Experiment gives Y3Al5O12 (Ia-3d) an optical gap of 6.5 eV (295 K, absorption onset). Calculations on YAG (Y3Al5O12) (Ia-3d) with PBE0 yield a calculated smallest direct band-gap energy E_g,dir of 7.05 eV.
Calculations on BaAl4Se7 (Pc) (on the r2SCAN+rVV10 structure) with LC-ωPBE yield a calculated smallest direct band-gap energy E_g,dir of 8.09 eV.
With vdW-DF2, we obtain for CuP2 (#14) (remark: it relaxed far from the starting structure) a calculated smallest direct band-gap energy E_g,dir of 0.63 eV.
Calculations on BaNd2ZnO5 (I4/mcm) with HSE06+D3 (remark: 4f levels left out) yield a calculated smallest direct band-gap energy E_g,dir of 4.74 eV.
When SrBi2Nb2O9 (Cmc21) is measured, the band gap is 3.43 eV (orthorhombic). With G0W0 from PBE, we obtain for SrBi2Nb2O9 (Cmc21) (on the r2SCAN structure) a calculated smallest direct band-gap energy E_g,dir of 3.93 eV.
With r2SCANh, we obtain for orthorhombic LaFeO3 a calculated smallest direct band-gap energy E_g,dir of 3.11 eV.
With CAM-B3LYP, we obtain for Ba3Dy2P4S16 (Pbcn) (on the r2SCAN structure) (remark: 4f levels left out) a calculated smallest direct band-gap energy E_g,dir of 6.33 eV.
With LC-ωPBE, we obtain for BaAg2SnS4 (#23) (at the r²SCAN equilibrium geometry) a calculated smallest direct band-gap energy E_g,dir of 6.57 eV.
With B3LYP, we obtain for spinel CdIn2O4 (Fd-3m) a calculated smallest direct band-gap energy E_g,dir of 2.77 eV.
Calculations on K4Ge(P2S6)2 (#15) (structure from r2SCAN with the rVV10 vdW correction) with G0W0 from r2SCAN, plus r2SCAN's shift by spin-orbit coupling yield a calculated smallest direct band-gap energy E_g,dir of 4.00 eV.
Calculations on Ag7AsS6 (P213) with vdW-DF-cx yield a calculated smallest direct band-gap energy E_g,dir of 0.44 eV.
Calculations on cubic SrF2 (Fm-3m) with r2SCAN0 yield a calculated smallest direct band-gap energy E_g,dir of 10.32 eV.
Calculations on Pd3P2S8 (#164) (structure from r2SCAN with the rVV10 vdW correction) with QSGW with the vertex yield a calculated smallest direct band-gap energy E_g,dir of 3.08 eV.
Experiment gives Cs2MgSn3Se8 (P212121) a band gap of 1.92 eV (orthorhombic). Calculations on Cs2MgSn3Se8 (#19) (structure from r2SCAN with the rVV10 vdW correction) with G0W0 from HSE06 yield a calculated smallest direct band-gap energy E_g,dir of 2.87 eV.
With B3LYP, we obtain for Ca3Cr2Si3O12 (Ia-3d) a calculated smallest direct band-gap energy E_g,dir of 5.43 eV.
Experiment gives LiGaSe2 (Pna21) a band gap of 3.13 eV (295 K, optical transmittance). Calculations on LiGaSe2 (Pna21) (on the r2SCAN structure) with PBEsol-1/2 yield a calculated smallest direct band-gap energy E_g,dir of 3.25 eV.
Measurements on CsErZnTe3 (Cmcm) find a band gap of 2.12 eV (approximate value). With B3LYP, we obtain for CsErZnTe3 (#63) (remark: 4f levels left out) a calculated smallest direct band-gap energy E_g,dir of 2.59 eV.
Calculations on Tl4Ta2S11 (#2) (structure from r2SCAN with the rVV10 vdW correction) with G0W0 from HSE06 yield a calculated smallest direct band-gap energy E_g,dir of 2.65 eV.
In the lab, PbCl2 (Pnma) shows a band gap of 4.86 eV (probably a direct gap, at an unstated temperature, from optical spectra, on microcrystals embedded in NaCl). With an optimally tuned hybrid with spin-orbit coupling, we obtain for cotunnite (PbCl2) (#62) (structure from r2SCAN with the rVV10 vdW correction) a calculated smallest direct band-gap energy E_g,dir of 5.12 eV.
With QSGW, we obtain for Ruddlesden-Popper Ba2ZrS4 (structure from r2SCAN with the rVV10 vdW correction) a calculated smallest direct band-gap energy E_g,dir of 2.27 eV.
With PBE0, we obtain for beta-K2SO4-type Tl2SeO4 (remark: it relaxed far from the starting structure) a calculated smallest direct band-gap energy E_g,dir of 5.51 eV.
Measurements on Na2In2GeS6 (Cc) find a band gap of 3.17 eV (powder, 298 K, UV-vis diffuse reflectance). Calculations on Na2In2GeS6 (#9) (structure from r2SCAN with the rVV10 vdW correction) with QSGW with the vertex yield a calculated smallest direct band-gap energy E_g,dir of 4.31 eV.
In experiments on NaNO2 (Imm2), the optical gap is 3.14 eV (single crystal, 298 K, approximate, optical absorption edge). Calculations on ferroelectric NaNO2 with r2SCAN yield a calculated smallest direct band-gap energy E_g,dir of 3.03 eV.
With rVV10, we obtain for orthorhombic BaH2 a calculated smallest direct band-gap energy E_g,dir of 3.37 eV.